Simulation summary

2H-gallium antimonide, -1.2% uniaxial strain along [11-20]; PBE+D3; minimum optical phonon frequency ω$_{min}$ at the Γ point (imaginary modes negative): 73.69 1/cm
Hf2ZrNbN4 (space group Cmmm), -4.5% uniaxial strain along [001]; r2SCAN; calculated band-gap energy: 0.00 eV
CuGaSSe (space group Cc), at 8 GPa; PBEsol; direction-averaged hole mass m$_{h}$ (harmonic mean): 0.270 m_e
MnFePtCo5 (space group Pmmm); PBEsol; net magnetic moment μ: 1.74 μB/atom
Hg$_{3}$Bi$_{2}$ (space group P-3m1); PBE; electronic DOS in a window of about ±0.2 eV centered on the Fermi energy: 0.318 states/eV per atom
27R-silicon carbide, +1.6% uniaxial strain along [11-20]; PBEsol; direction-averaged hole mass m$_{h}$ (harmonic mean): 0.574 m_e; elastic strain energy: 3.623 meV/atom; uniaxial stress (+ tensile, − compressive): 7.170 GPa [lab value: unstrained SiC (6H, P63mc): hole mass = 1 m_e (single overall value)]
HfN (space group P-6m2); SevenNet-0 (machine-learned potential); K$_{0}$: 249 GPa [lab value: HfN (rock salt, Fm-3m): bulk modulus = 306 GPa]
Co$_{2}$Ag$_{2}$Al$_{3}$ (space group Cm), +1% uniaxial strain along [001]; PET-OMat-S (machine-learned potential); volume: 14.8 A^3/atom
Zr$_{2}$TiSiO$_{8}$ (space group Cmmm), -1% uniaxial strain along [100]; PBE; elastic strain energy: 1.214 meV/atom; uniaxial stress (+ tensile, − compressive): -3.463 GPa
Si$_{4}$C$_{3}$Ge (space group Pmm2), at 6 GPa; LDA; electronic DOS in a window of about ±0.2 eV centered on the Fermi energy: 0.134 states/eV per atom
RuVO$_{4}$ (space group Cmmm); PBE; electronic DOS in a window of about ±0.2 eV centered on the Fermi energy: 0.633 states/eV per atom
HfGeSiO6 (space group P2); PBE; average electron effective mass: 0.66 m_e
W2S3Se (space group Pmm2), +1% uniaxial strain along [001]; GFN1-xTB (tight binding); minimum optical phonon frequency ω$_{min}$ at the Γ point (imaginary modes negative): 23.06 1/cm
RuCoNi (space group I4mm), on the lattice of FeCoNi; PBEsol (remark: doubtful); electronic DOS in a window of about ±0.2 eV centered on the Fermi energy: 1.400 states/eV per atom; largest atomic spin magnetic moment: 0.229 Bohr magnetons
Ba$_{2}$TiTaO$_{6}$ (space group P4/mmm); RPBE; electronic DOS in a window of about ±0.2 eV centered on the Fermi energy: 0.247 states/eV per atom; electron spin polarization in an energy window around E$_{F}$: 14.12 %; largest atomic spin magnetic moment: 0.308 Bohr magnetons
wurtzite magnesium oxide (space group P6$_{3}$mc), at 4.5 GPa; WC; direction-averaged hole mass m$_{h}$ (harmonic mean): 0.881 m_e
lithium aluminium hydride (space group I4$_{1}$/a), +2% uniaxial strain along [001]; PET-OMAD-S+D3(BJ) (machine-learned potential); volume: 8.0 A^3/atom [lab value: unstrained LiAlH4 (P21/c): volume = 11.47 Å³/atom (diffraction)]
InBN$_{2}$ (space group P3m1); PET-OMAD-S (machine-learned potential); formation energy per atom: 0.05 eV per atom
Ge2SbInS5 (space group P3m1); LDA; volume: 20.5 A^3/atom
hexagonal molybdenum phosphide, -3% biaxial strain in the (10-10) plane; r2SCAN; electronic DOS in a window of about ±0.2 eV centered on the Fermi energy: 0.386 states/eV per atom; Fermi velocity averaged over the Fermi surface: 6.251 10⁵ m/s; elastic strain energy: 41.49 meV/atom; average in-plane stress (tensile positive): -15.65 GPa
BiSbTe3, sheet, +4.5% biaxial strain in its plane; PBEsol (remark: without LO-TO splitting); ω$_{max}$(Γ): 151 1/cm
TiTaNi$_{2}$Al$_{4}$ (space group Pmm2), +2.25% shear strain between [001] and [010]; revTPSS (remark: doubtful: it includes the strain energy of another functional's geometry); elastic strain energy: 0.588 meV/atom
InGa$_{4}$P$_{3}$As$_{2}$ (space group R3m), +1% biaxial strain in the (10-10) plane; PBEsol; calculated E$_{g}$^dir: 0.549 eV
ScSi$_{2}$NbTe$_{8}$ (space group Cm), -0.75% uniaxial strain along [010]; PBEsol; a-axis lattice constant: 15.83 Å; unit cell dimension b: 3.782 Å; c lattice constant: 10.71 Å; volumetric mass density: 6.288 g/cm^3; mean nearest-neighbour distance: 2.675 Å; smallest first-neighbour distance of silicon: 2.600 Å
WSSe, sheet, +3% uniaxial strain in its plane, at right angles to a shortest lattice vector; RPBE; electron affinity χ: 3.67 eV
In5GaP5Sb (space group P3m1); HSE06; calculated band-gap energy: 0.00 eV
HfPtZr2Te8, sheet; PBE; electronic DOS in a window of about ±0.2 eV centered on the Fermi energy: 0.322 states/eV per atom
TiNb2CN2 (space group P3m1), on the lattice of HfNb2CN2; r2SCAN; electronic DOS in a window of about ±0.2 eV centered on the Fermi energy: 0.477 states/eV per atom
Sc$_{2}$PI (space group Fmmm), at 3 GPa; r2SCAN; a-axis lattice constant: 7.347 Å; unit cell dimension b: 8.205 Å; c lattice constant: 11.55 Å; volumetric mass density: 4.727 g/cm^3; mean nearest-neighbour distance: 2.752 Å; mean I-site bond distance (CN = 4): 2.817 Å
Cd$_{2}$ZnTe$_{3}$ (space group Imm2), +0.75% uniaxial strain along [001]; MACE-MPA-0 (machine-learned potential); minimum optical phonon frequency ω$_{min}$ at the Γ point (imaginary modes negative): 35.87 1/cm
SnGeSb$_{4}$Te$_{8}$, 2D sheet, +1% biaxial strain in its plane; HSE06; electron affinity χ: 4.22 eV
ZrO2 (space group P42/nmc); LDA; static relative permittivity: 39.0 [lab value: static permittivity = 26 (tetragonal, ceramic, 298 K, at 100 kHz)]